Calculated properties

B3PW91 run on Li2CdSnSe2Te2 in C2 finished: calculated E_g (direct) = 2.130 eV
hybrid DFT (HSE06) run on monoclinic LuSeO₃F in P2₁/m, monoclinic finished: maximum phonon frequency at Γ (simulation cell) = 897.5 cm-1
DFT (r2SCAN) run on CuInZrSe3 in P21/m finished: electron effective mass = 0.78 m0
DFT (LDA) run on orthorhombic MnFeB₂ in Amm2, orthorhombic, +1.5% biaxial strain in the (001) plane finished: magnetic moment per atom = 0.81 μB per atom; vs lab value: unstrained MnFeB2 (alloy, Pnma): saturation moment per atom 0.6816 μB (magnetometry)
DFT (PBEsol) run on Ga5AlAs6 in C222 finished: hole effective mass (harmonic mean over directions) = 0.098 m0, G_Hill = 42.56 GPa, VRH-averaged elastic modulus E = 106.1 GPa, polycrystalline Poisson's ratio ν (Hill average) = 0.247, calculated Vickers hardness (empirical relation) = 6.426 GPa
r²SCAN+SOC run on MgPtCu2 in P4/mmm finished: volume = 13.5 Å3/atom
r²SCAN+D3(BJ)-ATM+SOC run on trigonal La₃GeS₂ in P3̄m1, trigonal finished: heat of formation = -2.01 eV per atom
DFT (r2SCAN) run on rhombohedral Ta₂Co₃Ni in R3̄m, rhombohedral finished: density ρ = 13.34 g/cm³, ⟨d_NN⟩ = 2.481 Å, a-axis length = 4.740 Å, lattice parameter c = 11.47 Å, average distance from Co to its 6 nearest neighbors = 2.364 Å, average distance from Ni to its 6 nearest neighbors = 2.350 Å
MS0 run on trigonal BaTiV₂O₈ in P3̄m1, trigonal finished: calculated electronic band gap = 2.85 eV
DFT (LDA) run on rhombohedral Cd₂Zn₅O₇ in R3m, rhombohedral (remark: doubtful: it includes the strain energy of another functional's geometry) finished: heat of formation = -1.53 eV per atom
SCAN run on cubic SrTl in Pm3̄m, cubic, on the lattice of SrCd finished: average DOS within approximately ±0.2 eV of the Fermi level = 0.520 states/eV per atom, Fermi velocity averaged over the Fermi surface = 8.678 10⁵ m/s
hybrid DFT (HSE06) run on cubic Fr₂KLaI₆ in Fm3̄m, cubic finished: heat of formation = -1.76 eV per atom
DFT (LDA) run on tetragonal Ti₂CuSn in P4/mmm, tetragonal finished: volume = 15.5 Å3/atom
DFT (r2SCAN) run on tetragonal V₄MoAl in P4/mmm, tetragonal (remark: without LO-TO splitting) finished: maximum zone-center phonon frequency (no LO-TO splitting) = 350 cm-1
DFT (PBEsol) run on trigonal RaSrPd₂O₆ in P3m1, trigonal finished: incompressibility = 66 GPa
HSE06+D3(BJ) run on trigonal Zr₂Sn₃S₄Se₆ in P3m1, trigonal finished: heat of formation = -0.97 eV per atom